MgSc2SnO6 (space group R3, no. 146), 8 GPa
functional: LDA
calculated direct band gap: 4.237 eV

w-BN (space group P63mc, no. 186), -2.4% [1-100] uniaxial strain
functional: B3LYP
calculated direct band gap: 10.35 eV
experiment: BN (hexagonal (layered), P63/mmc): smallest direct gap = 6.42 eV (film, 300 K, photocurrent excitation spectroscopy)

ordered AlP0.5Sb0.5 (space group Pmc21, no. 26), ε_biax = +1% in the (001) plane
functional: PBEsol
calculated direct band gap: 0.736 eV

alpha-ZnP2, [001], [100] shear strain component = +1.5%
functional: DD-r²SCANH
calculated direct band gap: 2.358 eV
experiment: unstrained ZnP2 (P43212): smallest direct gap = 2.46 eV (at an unstated temperature)

Ba2BiTaO6 (space group R-3), at 10 GPa
functional: mTASK
calculated direct band gap: 3.313 eV
experiment: Ba2BiTaO6 (R-3): band gap = 3.2 eV (film, 40 nm, optical absorption)

PbGe2Br6 (space group C2/m, no. 12)
functional: r²SCAN
calculated direct band gap: 3.679 eV

ordered CaS0.5Se0.5 (space group P4/mmm, no. 123)
functional: HSE06
calculated direct band gap: 3.213 eV

wurtzite AlAs, under uniaxial strain of +2.4% in the [0001] direction, other dimensions fixed
functional: GW (G0W0@HSE06)
calculated direct band gap: 3.009 eV
experiment: unstrained AlAs (zincblende, F-43m): smallest direct gap = 3.02 eV (300 K)